Ba₂GaMg₄Sn₃ (space group P4̄m2) (+0.5% uniaxial strain along [001]) was studied in PBEsol, where its volume equals 27.6 Å3/atom.
Within vdW-DF2, NaCdI3 (space group R-3) is found to have a volume of 39.7 Å3/atom.
Ga₂InLa₆ (space group P6̄2m) was studied in PET-OMat-S (machine-learned potential), where its volume equals 31.5 Å3/atom.
Within r2SCAN, Sn2GePb (space group I-42d) is found to have a volume of 33.3 Å3/atom.
Within r²SCAN-L, CuRuW₂ (space group P4/mmm) is found to have a volume of 14.4 Å3/atom.
Within PBEsol, TaTi₆Zr (space group Amm2) is found to have a volume of 17.5 Å3/atom.
Within rev-vdW-DF2, S₆Sn₂W (space group C2/m) (-2% uniaxial strain along [010]) is found to have a volume of 22.0 Å3/atom.
Within rVV10, O₄Sn₃Zn (space group Amm2) is found to have a volume of 18.4 Å3/atom.
Ga₃LaNi (space group I4mm) (-0.75% uniaxial strain along [001]) was studied in PET-OMat-S (machine-learned potential), where its volume equals 19.0 Å3/atom.
CdPb₂SnTe₄ (space group R3̄m) was studied in r²SCAN+SOC, where its volume equals 32.4 Å3/atom.
Within SevenNet-0 (machine-learned potential), NbMoRuCo (space group F-43m) (+1.2% uniaxial strain along [111]) is found to have a volume of 14.7 Å3/atom.
FeSi-type AlPt (+1% uniaxial strain along [110]) was studied in r²SCAN+SOC, where its volume equals 14.5 Å3/atom.
Within PBEsol, Cs₂I₆LiMn (space group P3̄m1) is found to have a volume of 37.1 Å3/atom.
Within r2SCAN, Cu₄InPd (space group F4̄3m) is found to have a volume of 13.5 Å3/atom.
Within LDA, C₂₂H₁₄N₂ (space group P2₁/c) (at 3 GPa) is found to have a volume of 7.6 Å3/atom. Experiment gives C22H14N2 (P21/c) at ambient pressure a volume of 9.59 Å³/atom (293 K, diffraction).
CoMoSi (space group F4̄3m) was studied in SevenNet-l3i5 (machine-learned potential), where its volume equals 14.4 Å3/atom.